Calculated properties

- Cu$_{3}$SbSe$_{4}$ in I$\bar{4}$2m: HSE06 computed minimum vertical gap between the valence and conduction bands 0.28 eV, D$_{calc}$ 5.68 g cm⁻³, decomposition energy (negative if stable) -31 meV per atom; vs observed: band gap 0.31 eV (298 K), density 5.77 g/cm³ (stannite type, 298 K)
- Nb$_{3}$O$_{12}$Rb$_{4}$Sb in R$\bar{3}$m: r2SCAN formation energy from the elements -2.43 eV/atom
- GeHfIr in P$\bar{6}$2m: PBEsol formation energy from the elements -0.86 eV/atom
- H$_{4}$MgSr in Cmc2$_{1}$: r2SCAN formation energy from the elements -0.49 eV/atom
- TlLu(SO4)2 in P-3: r2SCAN+rVV10 formation energy from the elements -2.07 eV/atom
- P$_{3}$SSn$_{4}$ in Pm$\bar{3}$m: PBEsol with the coupling to phonons Sommerfeld coefficient 12.86 mJ/(mol K²)
- Ca$_{2}$H$_{6}$Ir in Fm$\bar{3}$m: PBEsol total magnetic moment per atom 0.00 μB per atom
- BaCS$_{3}$ in R3m: r2SCAN+rVV10 V/N 22.8 Å3/atom
- CuS$_{2}$Y in P2$_{1}$/c: an optimally tuned hybrid with spin-orbit coupling computed bandgap energy 2.51 eV
- As$_{2}$CoTi in P$\bar{3}$m1: r2SCAN D$_{calc}$ 6.81 g cm⁻³, decomposition energy (negative if stable) 83 meV per atom, crystal binding energy relative to isolated atoms 4.41 eV/atom, density of states at the Fermi energy 0.48 per eV per atom
- Bi$_{3}$O$_{2}$S$_{4}$Y in P4mm: r2SCAN+rVV10 minimum energy separation to the next conduction band for states near the CBM 0.35 eV, minimum splitting between the top two valence bands near the VBM 0.09 eV, heavier-carrier mean m* 0.31 m₀
- AsMgPd$_{5}$ in P4/mmm: PBEsol PBEsol orientation-averaged coefficient of linear thermal expansion α at 300 K in the full quasiharmonic approximation 11.8 ppm/°C, degree of compensation of positive thermal expansion by NTE modes at T = 300 K, calculated with PBEsol 1 %
- LiMg$_{2}$N$_{4}$Tc in Pmn2$_{1}$: r2SCAN D$_{calc}$ 3.48 g cm⁻³, decomposition energy (negative if stable) -22 meV per atom, crystal binding energy relative to isolated atoms 4.50 eV/atom
- CuNiZn in P4mm: PBEsol 300 K nanowire resistivity for a square cross section 8 nm on a side 14.4 uOhm cm
- F$_{4}$KLa in R$\bar{3}$m, temperature: 300: Boltzmann equation in PET-MAD, on a structure that the potential relaxed and DFT didn't off-diagonal share of the lattice thermal conductivity at 300 K in an MLIP-based BTE calculation 6 %, four-phonon scattering fraction for heat-carrying phonons at 300 K (BTE, MLIP) 12 %
- CaCuGe in P-6m2: r2SCAN spectral width of the transparent region above the lowest plasmon frequency 0.20 eV, photon-energy span of the hyperbolic band 0.29 eV, C* (CIE L*C*h) 11, L* colour parameter 73, CIE a* 9, CIE b* -7
- ZrICl4 in C2/c: HSE06 computed minimum vertical gap between the valence and conduction bands 0.23 eV
- Co$_{2}$O$_{4}$Sr in P2$_{1}$/m: r2SCAN+U V/N 11.5 Å3/atom
- Hg3SiF6 in P2/m: r2SCAN computed Kane energy E$_{P}$ of the lowest direct interband transition 4.39 eV
- CReW in P6$_{3}$mc: r2SCAN formation energy from the elements 0.01 eV/atom
- RhBO3 in R-3c, temperature: 300, grain: 20: r2SCAN maximum directional lattice thermal conductivity at 300 K from the Boltzmann transport equation with r2SCAN 65.61 W/(m K), Tr(κ$_{L}$)/3 of the isotopically pure material at 300 K (BTE, r2SCAN functional) 63.47 W/(m K), proportion of heat-carrying phonon scattering due to four-phonon interactions in an r2SCAN BTE calculation at 300 K 3 %, mean free path above which phonons carry half of the heat at 300 K (Boltzmann transport, r²SCAN) 153.2 nm
- Ba$_{4}$Pd$_{5}$Si$_{3}$ in R3: r2SCAN rms Fermi velocity 2.67 10⁵ m/s
- Ag2ZnSnS4 in I-42m: r2SCAN+rVV10 effective hole mass m$_{h}$* along the direction of largest mass 0.90 m₀, splitting between the top two valence bands at the VBM 0.00 eV, minimum energy separation to the next conduction band for states near the CBM 2.09 eV, minimum splitting between the top two valence bands near the VBM 0.00 eV, heavier-carrier mean m* 0.86 m₀
- I$_{2}$O$_{3}$Si$_{2}$ in P321: r2SCAN+rVV10 total magnetic moment per atom 0.00 μB per atom
- BeO$_{6}$Si$_{2}$Zn in R$\bar{3}$: r2SCAN+rVV10 formation energy from the elements -2.70 eV/atom
- CrVO4-type GaO$_{4}$P in Cmcm: r2SCAN ε(0) 9.9; vs observed: GaO4P (P3121): static permittivity 6.6 (single crystal, along c, 293 K, dielectric measurement at 50 kHz)
- Br$_{3}$Rb in I4/mcm: r2SCAN ε(0) 10.8
- F$_{5}$Pb$_{2}$Rb in Immm: HSE06 V/N 19.3 Å3/atom
- RbTlS in P3m1: vdW-DF-cx total magnetic moment per atom 0.00 μB per atom
- F$_{2}$O$_{3}$Te$_{2}$ in P$\bar{1}$: r2SCAN+D4 formation energy from the elements -1.55 eV/atom
- HfTaB3 in Cmcm: r2SCAN formation energy from the elements -0.98 eV/atom
- CsCuO in Cmcm: rev-vdW-DF2 formation energy from the elements -1.07 eV/atom